{"formula": "zircon-type holmium orthovanadate", "xc": "DFT-r2SCAN", "magnetization M [μB/atom]": 0.67}
{"formula": "uranium diarsenide (100)", "sg": "P4/nmm, No. 129", "case": "5.9 Å film", "xc": "DFT (LDA)", "magnetization M [μB/atom]": 0.45}
{"formula": "LuVO3 (001)", "sg": "Pnma, No. 62", "case": "10.3 Å film", "xc": "DFT-r2SCAN", "magnetization M [μB/atom]": 0.40}
{"formula": "Sc4FeCo3 (100)", "sg": "I4/mmm, No. 139", "case": "10.8 Å film", "xc": "DFT-HSE06", "magnetization M [μB/atom]": 0.34}
{"formula": "RuAgCu2", "case": "(11-20) slab, about 8 Å thick, with Mg for the outermost Ag", "xc": "HISS", "magnetization M [μB/atom]": 0.38}
{"formula": "Ti5TaCo6", "case": "(010) film, about 12 Å thick ({110} on the underlying cubic axes)", "xc": "DFT-r2SCAN", "remark": "doubtful", "magnetization M [μB/atom]": 0.31}
{"formula": "MnAsSe4", "sg": "C2/m, No. 12", "case": "atomically thin sheet, 1 layer", "xc": "r²SCAN+rVV10", "magnetization M [μB/atom]": 0.40}
{"formula": "FePt5 (10-10)", "sg": "P-62m, No. 189", "case": "4.1 Å film", "xc": "DFT-HSE06", "magnetization M [μB/atom]": 1.16}
{"formula": "ZrCo2Al", "sg": "Pm-3m", "xc": "rev-vdW-DF2", "magnetization M [μB/atom]": 0.25, "experiment": "ZrCo2Al (Fm-3m): saturation moment per atom = 0.1975 μB"}
{"formula": "In2MnTeO8", "sg": "Cmmm", "case": "(100) surface, 9.9 Å film", "xc": "LDA+U", "magnetization M [μB/atom]": 0.14}
{"formula": "Co3Si (001)", "sg": "Cmcm, No. 63", "case": "7.3 Å film", "xc": "HISS", "remark": "doubtful: the cells may be in different spin or electronic states, so their differences needn't come from the stated change", "magnetization M [μB/atom]": 1.23}
{"formula": "CrPd3Au", "sg": "C2/c, No. 15", "xc": "r²SCAN+rVV10", "remark": "not the ground state", "magnetization M [μB/atom]": 0.77}
{"formula": "RuCo4Ni2", "sg": "I4mm, No. 107", "xc": "PBEsol+SOC", "magnetization M [μB/atom]": 0.97}
{"formula": "FeIr2Ni8", "sg": "C2/m", "xc": "DFT-r2SCAN", "magnetization M [μB/atom]": 0.92}
{"formula": "RuCo2Ag", "sg": "P3m1", "xc": "DFT (LDA)", "magnetization M [μB/atom]": 0.71}
{"formula": "MnAs2F12", "sg": "P-1, No. 2", "case": "atomically thin sheet, 1 layer", "xc": "DFT-HSE06", "magnetization M [μB/atom]": 0.33}